Calculated properties

We ran PBEsol on Rb2LiIrBr6 (P-3m1) and found that its electron band mass is 0.92 m0. When La3Au3Bi2SbH3 (R3) is calculated with PBEsol+D3(BJ), the theoretical VBM–CBM gap is 0.34 eV. We ran r²SCAN on PtGe2 (Pnnm) (+1% biaxial strain in the (001) plane) and found that its maximum distance from Ge to its first-shell neighbors is 2.561 angstrom and its out-of-plane strain normal to (001) is -1.206 %. When HgCd4SSe4 (Imm2) is calculated with mTASK, the theoretical minimum direct band gap is 1.649 eV. When Li4Cl3Br (Pm-3m) is calculated with MACE-MPA-0+D3(BJ) (machine-learned potential), the V/N is 17.3 A^3/atom. When Co2BaSi2 (I4/mmm) is calculated with r²SCAN, the stiffness matrix element C33 is 87.51 GPa, the stiffness matrix element C44 is 57.55 GPa, the ħω_p (directional average) is 3.007 eV, the ab-plane unscreened plasma frequency is 2.692 eV, the Drude ħω_p (c-axis component) is 3.554 eV and the direction-averaged ρλ is 26.39 10⁻¹⁶ Ω m². We ran r²SCAN on CoNi3 (R-3m) and found that its ΔEf is 0.00 eV/atom. When Al3Ga2CuY3 (P-62m) is calculated with PET-OMAD-S (machine-learned potential), the incompressibility is 79 GPa. When ZnCuHf (Immm) is calculated with BLYP, the theoretical VBM–CBM gap is 0.00 eV. When MnSr2O2Cl2 (I4/mmm) (-1.6% uniaxial strain along [001]) is calculated with PBEsol+SOC, the magnetization M is 0.66 μB/atom. We ran PBEsol on V2SiO5 (I41/amd) and found that its incompressibility is 199 GPa. When Ag8Re (I4/mmm) is calculated with optB86b-vdW+SOC, the magnetization M is 0.16 μB/atom. When NaAlSnS4 (I-4) is calculated with SevenNet-l3i5 (machine-learned potential), the V/N is 27.0 A^3/atom. When TaHfMoRh (P4mm) (on the lattice of TaNbMoRh) is calculated with vdW-DF3-opt2 (remark: doubtful), the average Fermi velocity is 3.195 10⁵ m/s. When calcium magnesium silicide (P4/nmm) is calculated with PET-OMAD-S (machine-learned potential), the V/N is 22.7 A^3/atom. As measured, CaMgSi (Pnma) has a volume of 22.93 Å³/atom (296 K, diffraction). We ran SG4 on PbTaP (P4/nmm) and found that its ΔEf is 0.35 eV/atom.